Computed values

SCAN gives cubic BaZrO3 (remark: the highest polar mode's) a TO phonon frequency at Γ of 495 cm⁻¹.

SCAN gives Er2CdS4 (Fd-3m) a V/N of 24 Å³ per atom. As measured, it has a volume of 24.42 Å³/atom (diffraction).

PBE+D3 gives LiZnPO4 (Cc) a V/N of 12 Å³ per atom. Experimentally, it has a volume of 12.02 Å³/atom (diffraction).

rVV10 gives Rb2AgVS4 (Fddd) an a of 5.855 Å, a b-axis lattice constant of 13.296 Å and a c lattice constant of 22.877 Å. As measured, it has a = 5.82, b = 13.359, c = 23.184 Å (diffraction, on the paper's own axes).

optB88-vdW gives PtS (P42/mmc) a V/N of 19 Å³ per atom. In the lab, it shows a volume of 18.36 Å³/atom (diffraction).

r²SCAN+D3 predicts that claudetite (As2O3) (P21/c) has an a of 4.538 Å, a b-axis lattice constant of 12.901 Å, a c lattice constant of 6.705 Å and a β of 127.87 °. Measurements on it find a = 4.546, b = 13.001 Å (X-ray diffraction, on the paper's own axes).

r²SCAN+D3 gives siderite (FeCO3) (R-3c) (remark: D3 may have made this false) a C33 of 149 GPa, a C44 of 44.4 GPa and a C66 of 58.3 GPa. In the lab, it shows a C33 of 125 GPa (by Brillouin spectroscopy), a C44 of 41 GPa (by Brillouin spectroscopy) and a C66 of 59 GPa (give or take 3, by Brillouin spectroscopy).

B3LYP predicts that PbCrO4 (P21/c) (on the r2SCAN structure) has a calculated smallest direct gap of 3.33 eV. Measurements on it find a band gap of 2.3 eV (monazite, monoclinic P21/n, optical absorption).